Calculated properties

Crystal; Symmetry; System; Theory; Remark; Result; observed
MgCd2Zn3Te6; No. 156; -; PBEsol+D3(BJ); -; theoretical Eg (direct) 0.833 eV; -
Ti2N2S; No. 36; -; r2SCAN meta-GGA; -; theoretical Eg (direct) 1.621 eV; -
Hf3PtS2Se6; No. 10; ε_[010] = -1%, uniaxial; r2SCAN50; -; theoretical Eg (direct) 3.113 eV; -
Mg2TaN3; C2/c; +1.5% uniaxial strain along [010]; HSE06 hybrid DFT; -; "theoretical Eg (direct) 3.458 eV; hole effective mass mh* harmonically averaged over directions 0.590 mₑ; E_strain 1.000 meV atom⁻¹; applied uniaxial stress (σ > 0 for tension) 1.851 GPa"; -
PbCd3SeTe3; Pmm2; -0.5% biaxial strain in the (001) plane; HLE17; -; theoretical Eg (direct) 2.122 eV; -
C2H6N10S2; P-1; -; r2SCAN meta-GGA; -; theoretical Eg (direct) 2.635 eV; -
Pt5PdS12; C2/m; -; r2SCAN+D3(BJ); -; theoretical Eg (direct) 0.924 eV; -
BaSiP2O8; C2/m; -; DD-r2SCANH; -; theoretical Eg (direct) 9.512 eV; -
Ca2Sc3GaB4O14; No. 146; -; HSE06 hybrid DFT; -; theoretical Eg (direct) 6.220 eV; -
C18H14O2Se2; No. 2; under biaxial strain of +3% in the (001) plane, other dimensions fixed; r2SCAN+D4; -; theoretical Eg (direct) 1.184 eV; -
C10HgMn2O10; P-1; -; r2SCAN meta-GGA; -; theoretical Eg (direct) 3.132 eV; -
bismuth oxide; No. 160; -; DSH; -; theoretical Eg (direct) 4.595 eV; Bi2O3 (β, tetragonal, P-421c): band gap = 2.58 eV
HgInTeI; No. 156; -0.8% biaxial strain parallel to (0001); r2SCAN+D3(BJ); -; theoretical Eg (direct) 1.275 eV; -
Al6C3N2; No. 166; ε_[1-100] = +1%, uniaxial; r2SCAN0; doubtful: the step to a band edge, which was taken from another method's bands, may not hold here; theoretical Eg (direct) 2.071 eV; -
Sb2S2Se; No. 166; -; SCAN; -; theoretical Eg (direct) 0.587 eV; Sb2S2Se (alloy, Pnma): band gap = 1.42 eV (film, optical transmission)
BaZrSn2O7; No. 5; -; HSE06 hybrid DFT; -; theoretical Eg (direct) 4.356 eV; -
GaSCl; No. 160; -; M06-HF; -; theoretical Eg (direct) 9.750 eV; -
sodium selenide; No. 224; -; HSE06 hybrid DFT; -; "theoretical Eg (direct) 2.278 eV; elastic stiffness coefficient c11 12.11 GPa; elastic stiffness coefficient c12 14.98 GPa; elastic stiffness coefficient c44 3.72 GPa"; -
Al2Ga3N3As2; C2; +1.5% biaxial strain in the (001) plane; GLLB-SC; -; theoretical Eg (direct) 1.950 eV; -
Sr2CaGa2As4; C2/m; -1.2% biaxial strain in the (001) plane; HSE06 hybrid DFT; -; theoretical Eg (direct) 0.461 eV; -
YSb2O4Cl; No. 123; -; HSE06 hybrid DFT; -; theoretical Eg (direct) 2.342 eV; -
HfZr3Se12; No. 8; ε_[010] = -3%, uniaxial; r2SCAN+D3(BJ); -; theoretical Eg (direct) 0.600 eV; -
HfZr2SiC4; P3m1; -; HSE06 hybrid DFT; -; "theoretical Eg (direct) 1.681 eV; hole effective mass mh* harmonically averaged over directions 1.081 mₑ"; -
CBrN; I4mm; at 2 GPa; rMGGAC; -; theoretical Eg (direct) 5.347 eV; -
Sr2Ca2Sb2S; No. 139; +6.75% [001]/[110] shear strain; DFT (PBEsol); -; theoretical Eg (direct) 0.973 eV; -
monoclinic Cu2GeS3; Cc; -2% biaxial strain in the (100) plane; HSE06 hybrid DFT; -; theoretical Eg (direct) 1.575 eV; unstrained Cu2GeS3 (Cc): band gap = 1.65 eV (powder, 295 K, quantum-efficiency edge)
lakargiite (calcium zirconate); -; -; HSE06 hybrid DFT; -; theoretical Eg (direct) 5.702 eV; -
Pb2Cd4Se3Te3; No. 8; external pressure of 4.5 GPa; B3PW91; -; theoretical Eg (direct) 1.901 eV; -
WMo3S7Te; No. 6; -; rev-vdW-DF2; -; theoretical Eg (direct) 1.085 eV; -
ScAgMo2O8; No. 164; -; DFT (PBEsol); -; theoretical Eg (direct) 2.729 eV; -
B2PAs; No. 122; ε_[001] = -0.8%, uniaxial; HSE06 hybrid DFT; -; "theoretical Eg (direct) 1.927 eV; hole effective mass mh* harmonically averaged over directions 0.268 mₑ; E_strain 0.778 meV atom⁻¹; applied uniaxial stress (σ > 0 for tension) -2.416 GPa"; -
lithium bifluoride; No. 166; -; LC-ωPBE; -; theoretical Eg (direct) 16.32 eV; -